According to rSCAN, AgSb (Pmma) (remark: doubtful: it includes the strain energy of another functional's geometry) has a ΔEf of 0.1 eV atom⁻¹. At the r²SCAN+D3(BJ)-ATM level, AuIn4Sb (R-3m) shows a ΔEf of -0.1 eV atom⁻¹. According to r²SCAN+rVV10, SnPtSSe3 (Cm) (remark: doubtful: it includes the strain energy of another functional's geometry) has a ΔEf of -0.5 eV atom⁻¹. At the DFT (r2SCAN) level, ScTiAu2 (Pmm2) (1 + 1 superlattice) (remark: doubtful) shows a ΔEf of -0.6 eV atom⁻¹. At the rMS-RPBEl level, InGa3PNAs2 (Pmm2) (1 + 1 superlattice) (remark: doubtful: it includes the strain energy of another functional's geometry) shows a ΔEf of -0.1 eV atom⁻¹. According to DFT (r2SCAN), BaLiCuO2 (P-4m2) (2 + 2 superlattice) has a ΔEf of -1.8 eV atom⁻¹. According to PET-OMAD-S (machine-learned potential), Zn2TaN3 (Cmc21) has a ΔEf of -0.6 eV atom⁻¹. According to DFT (r2SCAN), ordered Ba0.5Sr0.5O2 (C2/m) (1 + 1 superlattice) has a ΔEf of -2.1 eV atom⁻¹. At the r²SCAN+rVV10 level, MoWIrCo (P4/mmm) (1 + 1 superlattice) (remark: doubtful: it includes the strain energy of another functional's geometry) shows a ΔEf of -0.1 eV atom⁻¹. At the DFT (LDA) level, ZrNbMo2Ge2 (Pmn21) (remark: doubtful: it includes the strain energy of another functional's geometry) shows a ΔEf of -0.5 eV atom⁻¹. At the TM level, Ca2La2Zn2Al (R-3m) (2 + 2 superlattice) (remark: doubtful: it includes the strain energy of another functional's geometry) shows a ΔEf of -0.1 eV atom⁻¹. At the DFT-PBEsol level, scheelite-type barium molybdate shows a ΔEf of -2.6 eV atom⁻¹. Experiment gives it a formation enthalpy of -1550 kJ/mol (scheelite, tetragonal, powder, 298.15 K, solution calorimetry). According to hybrid DFT (HSE06), molybdenum monoarsenide (MoAs) (P-6m2) (remark: doubtful: it includes the strain energy of another functional's geometry) has a ΔEf of -0.3 eV atom⁻¹. At the SevenNet-0 (machine-learned potential) level, Ti5Cr (P-62m) (remark: doubtful: it relaxed to a cell whose proportions differ from the given one's by over 8%) shows a ΔEf of 0.0 eV atom⁻¹. According to optB86b-vdW, TaNbS4 (P3m1) (4 + 4 superlattice) (remark: doubtful: it includes the strain energy of another functional's geometry) has a ΔEf of -1.2 eV atom⁻¹. According to DFT (LDA), ZnSiSb2 (I-42d) (remark: doubtful: it includes the strain energy of another functional's geometry) has a ΔEf of 0.1 eV atom⁻¹. According to rev-vdW-DF2, a 2D slab of Sb2S2Te has a ΔEf of -0.2 eV atom⁻¹. At the r²SCAN+SOC level, Hf2ZrTaW4Si4 (Amm2) (1 + 1 superlattice) (remark: doubtful: it includes the strain energy of another functional's geometry) shows a ΔEf of -0.4 eV atom⁻¹. According to hybrid DFT (HSE06), KInO2 (P63/mmc) has a ΔEf of -1.6 eV atom⁻¹. According to SCAN+rVV10, TiCuAu (P6/mmm) (1 + 1 superlattice) has a ΔEf of -0.3 eV atom⁻¹. According to DFT (r2SCAN), MoWBC2 (Imm2) (3 + 3 superlattice) has a ΔEf of 0.3 eV atom⁻¹. According to hybrid DFT (HSE06), AgLaPd2Al2 (P-3m1) has a ΔEf of -0.8 eV atom⁻¹. At the DFT-PBEsol level, CuAgAs2S2 (Pmc21) (1 + 1 superlattice) shows a ΔEf of -0.1 eV atom⁻¹. According to DFT (r2SCAN), CoAlSi (P4/nmm) (remark: doubtful: it includes the strain energy of another functional's geometry) has a ΔEf of -0.4 eV atom⁻¹. At the DFT-PBEsol level, Sc4Mn2Fe2Si3Ge (Pm) (2 + 2 superlattice) shows a ΔEf of -0.7 eV atom⁻¹. According to DFT-PBEsol, LaAuInGa2 (Imm2) has a ΔEf of -0.6 eV atom⁻¹. According to PET-MAD-S 1.6 (machine-learned potential), Cd3Hg3S4Se2 (P1) (1 + 1 superlattice) has a ΔEf of -0.5 eV atom⁻¹. According to DFT (LDA), Cu3FeS4 (P-43m) has a ΔEf of -0.4 eV atom⁻¹. At the DFT (r2SCAN) level, CaLaCu2Si2Ge2 (Cm) (2 + 2 superlattice) shows a ΔEf of -0.5 eV atom⁻¹. At the DFT (LDA) level, NaCuMnTeSe (P3m1) (1 + 1 superlattice) (remark: doubtful: it includes the strain energy of another functional's geometry) shows a ΔEf of -0.2 eV atom⁻¹. According to PET-OMat-S (machine-learned potential), Y2Cr2In (Cmmm) (remark: doubtful: it relaxed to a cell whose proportions differ from the given one's by over 8%) has a ΔEf of 0.1 eV atom⁻¹. According to hybrid DFT (HSE06), BaAu2AlGa (Pmm2) (1 + 1 superlattice) (remark: doubtful: it includes the strain energy of another functional's geometry) has a ΔEf of -0.6 eV atom⁻¹.